First-principles data

- Sc2Ru3Sn (#164), 99Ru Mössbauer spectroscopy: DFT (r2SCAN) mean isomer shift against Ru metal -0.43 mm/s
- Ba3Cu2Zn4 (#187): DFT (r2SCAN) plasma frequency 3.73 eV, rms Fermi velocity 5.17 ×10⁵ m/s, resistivity times mean free path 20.4 ×10⁻¹⁶ Ω m², lowest plasma frequency 2.84 eV, highest plasma frequency 4.11 eV, resistivity times mean free path along best axis 17.1 ×10⁻¹⁶ Ω m²
- CaY2S4 (Cmcm): hybrid DFT (HSE06) calculated band gap 2.23 eV
- Ra2CdNpO6 (#225): hybrid DFT (HSE06) calculated least direct gap 3.68 eV
- Ca2MgO2Br2 (#139): hybrid DFT (HSE06) calculated least direct gap 5.82 eV, calculated band gap with spin-orbit coupling 5.53 eV
- SmAg(C2O4)(SO4)·2H2O (#14): r2SCAN+rVV10 mean electron mass 4.60 electron masses
- C6H7ClIN (#29): r2SCAN+rVV10 quadrupole coupling size (I) 1869 MHz, highest NQR line (I) 559 MHz, field gradient Vzz (Cl) -1.57 ×10²¹ V/m², field gradient's asymmetry (Cl) 0.99, quadrupole coupling size (Cl) 3.10 MHz, highest NQR line (Cl) 1.79 MHz
- Sc4AsSe3 (#139): DFT (r2SCAN) electrons per atom (filled shells, Sc 3d) 1.9, band centre from the Fermi level (filled shells, Sc 3d) -3.32 eV, electrons per atom (filled shells, As 4s) 1.6, band centre from the Fermi level (filled shells, As 4s) -11.86 eV, electrons per atom (filled shells, As 4p) 4.1, band centre from the Fermi level (filled shells, As 4p) -3.63 eV
- Ti2CuSb3 (#115): DFT (r2SCAN) plasma frequency 3.50 eV, rms Fermi velocity 3.88 ×10⁵ m/s, resistivity times mean free path 17.4 ×10⁻¹⁶ Ω m², lowest plasma frequency 1.75 eV, highest plasma frequency 4.10 eV, resistivity times mean free path along best axis 13.2 ×10⁻¹⁶ Ω m²
- CoRu3As8 (P2/m): DFT (r2SCAN) shear modulus 114 GPa, Young's modulus 276 GPa, Poisson ratio 0.21, density 8.07 g/cm³, hydrostatic bulk modulus 154 GPa, universal anisotropy index 0.50
- Sc2GaAl3 (#25): DFT (r2SCAN) plasma frequency 4.55 eV, rms Fermi velocity 6.39 ×10⁵ m/s, resistivity times mean free path 16.3 ×10⁻¹⁶ Ω m², lowest plasma frequency 3.64 eV, highest plasma frequency 5.96 eV, resistivity times mean free path along best axis 9.89 ×10⁻¹⁶ Ω m²
- SbCl2F5 (#2): r2SCAN+rVV10 quadrupole coupling size (Cl) 111 MHz, highest NQR line (Cl) 55.3 MHz
- Y2RuIr (#123), 193Ir Mössbauer spectroscopy: DFT (r2SCAN) isomer shift against Ir metal (Ir) 1.21 mm/s
- C26H34O8 (#1): r2SCAN+rVV10 shifted to the HSE06 gap onset of direct absorption at 1 per μm 5.41 eV, calculated onset above band gap 0.91 eV, onset of direct absorption at 10 per μm 6.74 eV, direct absorption at 589 nm 0.00 per μm, efficiency of an ideal solar cell 0.5 μm thick by direct absorption 0.0 %
- Nd3Pt4 (#148): DFT (r2SCAN) (remark: 4f levels left out) calculated band gap 0.00 eV
- CaLaH5 (#109): r2SCAN shifted to the HSE06 gap refractive index at long wavelengths 2.28, electronic permittivity 5.21, refractive index at 589 nm 2.45, birefringence at long wavelengths 0.015, birefringence at 589 nm 0.002, onset of direct absorption at 1 per μm 3.04 eV
- CaPt2InSi (#129): DFT (r2SCAN) resistivity times mean free path along worst axis 20.0 ×10⁻¹⁶ Ω m²
- Ba3CaTi2O8 (#164): DFT (r2SCAN) mean Bader charge (Ba) 1.59 e, mean Bader charge (Ca) 1.57 e, mean Bader charge (Ti) 2.17 e, mean Bader charge (O) -1.33 e
- BaPd2SnBi (#11): r2SCAN+rVV10 electrons per atom (filled shells, Ba 5p) 6.0, band centre from the Fermi level (filled shells, Ba 5p) -13.67 eV, electrons per atom (filled shells, Pd 4d) 9.4, band centre from the Fermi level (filled shells, Pd 4d) -3.08 eV, electrons per atom (filled shells, Sn 5s) 1.5, band centre from the Fermi level (filled shells, Sn 5s) -7.54 eV
- CaMgZn2Ga2 (#164): DFT (r2SCAN) elastic constant (C11) 152 GPa, elastic constant (C12) 37.0 GPa, elastic constant (C13) 23.5 GPa, elastic constant (C33) 82.7 GPa, elastic constant (C44) 26.1 GPa, elastic constant (C14) 3.6 GPa
- La2MnPd3Ge4 (P-4m2): DFT (r2SCAN) mean Bader basin volume (La) 21.8 Å³, mean Bader basin volume (Mn) 14.4 Å³, mean Bader basin volume (Pd) 20.6 Å³, mean Bader basin volume (Ge) 19.1 Å³
- WPd6Al (#123): DFT (r2SCAN) calculated band gap 0.00 eV
- zirconium titanate (#65): DFT (r2SCAN) calculated least direct gap 2.66 eV [lab value: ZrTiO4 (alloy, Pbcn): band gap 3.65 eV (diffuse reflectance at room temperature)]
- Cs2RbBr3 (#71): r2SCAN+rVV10 energy of formation -2.00 eV per atom